Calculated properties

1. BaNb4O6 (P4/mmm): r2SCAN formation energy -2.67 eV/atom
2. CeB2O4Cl (P-1): HSE06+D3 formation energy -2.89 eV/atom
3. CoNiO3 (R-3): r2SCAN formation energy -1.20 eV/atom
4. Zr32C31 (Pm-3m): r2SCAN formation energy -1.00 eV/atom
5. In4Sc2O9 (P-3c1): r2SCAN+rVV10 formation energy -2.54 eV/atom
6. MoTl2O4 (C2): r2SCANh formation energy -1.65 eV/atom
7. LaTe3 (Cmcm): optB86b-vdW formation energy -1.11 eV/atom
8. RbPO3 (Pnma): HSE06 formation energy -2.35 eV/atom [expt.: RbPO3 (P21/c): formation enthalpy = -1237 kJ/mol (298.15 K, National Bureau of Standards evaluation of decomposition pressures)]
9. Gd3AsS2 (P-3m1): r2SCAN+rVV10 formation energy -2.14 eV/atom
10. Mo3Y2Si4 (P2_1/c): r2SCAN formation energy -0.69 eV/atom
11. Cr2Li2O7 (C2/c): r2SCAN formation energy -1.99 eV/atom
12. rock-salt BaO (Fm-3m): r2SCAN0 formation energy -2.75 eV/atom [expt.: formation enthalpy = -2.868 eV/atom (NaCl type, 298 K)]
13. Be2RhNi (Fm-3m): r2SCAN formation energy -0.60 eV/atom
14. Fe4BaNaAs4 (Cmmm): r2SCAN formation energy -0.50 eV/atom
15. ZrHf2N (Cmmm): r2SCAN formation energy -1.04 eV/atom
16. CrNbSi (P-62m): PBEsol formation energy -0.55 eV/atom
17. InCu8 (I4/mmm): r2SCAN formation energy 0.02 eV/atom
18. Hf3Sc (P6_3/mmc): r2SCAN formation energy 0.01 eV/atom
19. Be2GeSiP4 (I-4): r2SCAN formation energy -0.39 eV/atom
20. wadeite-type K2Si4O9: r2SCAN+rVV10 formation energy -2.92 eV/atom [expt.: K2Si4O9 (phase not stated): formation enthalpy = -1035 kcal/mol, or -2.9921 eV/atom (298 K, crystalline, from the elements)]
21. Al3Ti2 (P4/m): r2SCAN formation energy -0.46 eV/atom
22. ScLiGeO4 (Pnma): r2SCAN+U formation energy -2.78 eV/atom
23. MgTi2O4 (I41/a): r2SCAN+U formation energy -3.13 eV/atom
24. La2(CN2)3 (C2/m): r2SCAN formation energy -0.92 eV/atom [expt.: La2(CN2)3 (phase not stated): formation enthalpy = -229 kcal/mol, or -0.903 eV/atom (298 K)]